Formula	Space group	System	Functional	Remark	Result	experiment
Mg2ZrTiO6	R3	-2.4% biaxial strain in the (11-20) plane	r2SCAN	-	calculated minimum vertical band gap 4.043 eV	-
Cd₂Be₃O₅	#119	-	HSE06	-	formation energy per atom -1.9 eV per atom	-
Ag₇Pb₃	#12	at p = 7.5 GPa	HSE06	-	calculated electronic band gap 0.0 eV	-
CuSiAsS	R3m	-	LAK	-	formation energy per atom -0.4 eV per atom	-
MgHgGe₂P₄	#82	uniaxial [001] strain of +1.2%	WC	-	reciprocal of the direction-averaged inverse hole effective mass 0.258 m₀	-
C₁₃H₁₂N₂O₂	#2	+0.8% (001) biaxial strain	rVV10	-	energy difference ΔE with respect to the unstrained lattice 0.043 meV/atom; direction-averaged in-plane stress σip (positive for tension) 0.109 GPa	-
Sb₄As₂SeS₂	#2	ordered, space group C2/m	r2SCAN	-	calculated electronic band gap 0.0 eV	-
CaAg2GeS4	I-42m	-	HSE06	-	calculated electronic band gap 1.1 eV	-
manganese disulfide	#164	+2.4% (0001) biaxial strain	HSE06	-	calculated electronic band gap 0.0 eV	unstrained MnS2 (Pa-3): band gap = 2.0 eV (approximate value quoted from Zhou et al.)
Mn₅NiCo₆	#65	-	MACE-MPA-0 (machine-learned potential)	-	average volume per atom 12 Å³ per atom	-
NaGaCr₂O₈	#12	-	HSE06	-	average volume per atom 14 Å³ per atom	-
InSiS₃	#162	-	SCAN	doubtful: it includes the strain energy of another functional's geometry	formation energy per atom -0.7 eV per atom	-
Ag₂CdSiSe₂Te₂	#5	-	r2SCAN	-	formation energy per atom -0.3 eV per atom	-
Ta4MoS10	R3m	-	rVV10	-	formation energy per atom -1.1 eV per atom	-
Y3Li4Ge4	Immm	-	PBEsol	-	formation energy per atom -0.7 eV per atom	-
Ba2PtCu	P21/m	-	r2SCAN	-	incompressibility 29 GPa	-
Ga₂NSb	#156	-	HSEsol	-	calculated electronic band gap 0.0 eV	-
HfNiSi₃	#10	-0.8% (100) biaxial strain	PBEsol	-	average volume per atom 14 Å³ per atom	-
C49 zirconium disilicide	-	at p = 5 GPa	r2SCAN	-	unit-cell parameter a 3.651 Å; lattice constant b 14.60 Å; length of lattice vector c 3.634 Å; density ρ 5.053 g cm⁻³; average nearest-neighbor distance 2.547 Å; minimum distance from Zr to its nearest neighbors 2.689 Å	ZrSi2 (Cmcm): a = 3.697, b = 14.74, c = 3.666 Å (powder, Debye-Scherrer X-ray diffraction, on the paper's own axes); ZrSi2 (orthorhombic, Cmcm) at ambient pressure: density = 4.88 g/cm³ (theoretical density)
BaBiF₆	#166	at p = 4 GPa	r2SCAN	-	average DOS within approximately ±0.2 eV of the Fermi level 0.417 states/eV per atom	-
LaSb₂O₄Cl	#123	-	MACE-MPA-0 (machine-learned potential)	-	lowest optical phonon frequency at Γ (imaginary shown as negative) -37.29 1/cm	-
In₂Al₄As₅Bi	#156	-	r2SCAN+D3(BJ)	-	calculated minimum vertical band gap 0.239 eV	-
MnLi₃Zn₄	#123	at the lattice parameters of MnAg₃Zn₄	PBEsol	-	magnetic moment 0.3 μB per atom	-
CoNi₃Au₃In₃	#156	-	r2SCAN	-	formation energy per atom 0.0 eV per atom	-